Formula	Space group	Theory	Result	observed
FeOF	Amm2	r²SCAN+rVV10	magnetic moment per atom 0.00 μB per atom	-
(HCl)(C6HO2Cl3)	P1	r²SCAN+D4	ρ 1.85 g/cm³; energy relative to competing phases 248 meV/atom	-
Bi2Ge7Te10	R3m	r²SCAN+rVV10	E_form -0.09 eV atom⁻¹	-
BePO2F3	I212121	r2SCAN	computed smallest direct band-gap energy E_g,dir 7.43 eV	-
CrScN2	R-3m	r2SCAN	ferromagnetic stabilization energy at fixed geometry -154.7 meV per magnetic atom; Δ(E_↑↓ − E_↑↑) per 1% increase in cell volume 6.13 meV per magnetic atom; relative volume excess of the ferromagnetic state over the antiparallel spin state 1.02 %; FM/AFM ratio of local magnetic moment magnitudes 1.04; unsigned change in the stabilisation energy of parallel over antiparallel spins under +1% volumetric strain 6.13 meV per magnetic atom; magnitude of the volume change needed to make the two magnetic orders degenerate 22.4 %	-
CsFeF4	P4/mbm	r²SCAN+U	magnetic moment per atom 0.00 μB per atom	-
SrHgCdF6	P-6	r²SCAN+rVV10	magnetic moment per atom 0.00 μB per atom	-
ScMgCu3S4	P-43m	r2SCAN	mean atomic volume 19.2 Å³/atom	-
SnNi2Sc2	P4/mbm	PBE	E_form -0.61 eV atom⁻¹	-
ZrPbS3	Pnma	r2SCAN	E_form -1.32 eV atom⁻¹	-
Ni9Mg4Li2P3	P-3m1	r2SCAN	magnetic moment per atom 0.00 μB per atom	-
Sn3Cs4I12	R-3m	r²SCAN+rVV10	E_form -1.06 eV atom⁻¹	-
AuNb3	Pm-3n	r2SCAN	E_form -0.13 eV atom⁻¹	-
LiAsSeS	Cc	HSE06	computed smallest direct band-gap energy E_g,dir 1.09 eV	-
NaAg2FeF6	Fm-3m	r²SCAN+U	E_form -2.10 eV atom⁻¹	-
NaClO4	I41/a	HSE06	computed smallest direct band-gap energy E_g,dir 7.62 eV; ρ 2.54 g/cm³	NaClO4 (phase not stated): density 2.499 g/cm³ (orthorhombic)
PbEuZr2O6	Imm2	r2SCAN	magnetic moment per atom 0.70 μB per atom	-
WMnI5	Cmme	r²SCAN+U	mean atomic volume 44.4 Å³/atom	-
Bi3Sr11N3Te2	P4/mmm	r²SCAN+rVV10	ρ 5.36 g/cm³; energy relative to competing phases 64 meV/atom; cohesion energy 3.79 eV atom⁻¹; total density of states (TDOS) at E_F 0.04 per eV per atom	-
TlPd2	Pnma	r2SCAN	E_form -0.23 eV atom⁻¹	-
Mn4Ni4As3P	P-43m	r2SCAN	E_form -0.43 eV atom⁻¹	-
SnLi4S4	I41/amd	HSE06	computed smallest direct band-gap energy E_g,dir 2.60 eV	SnLi4S4 (orthorhombic, Pnma): band gap 3.54 eV
Cr2ZnSe2S2	F-43m	r2SCAN	E_form -0.96 eV atom⁻¹	-
BaF2	Cmc21	r²SCAN+rVV10	mean atomic volume 16.8 Å³/atom	BaF2 (Fm-3m): volume 19.86 Å³/atom (diffraction)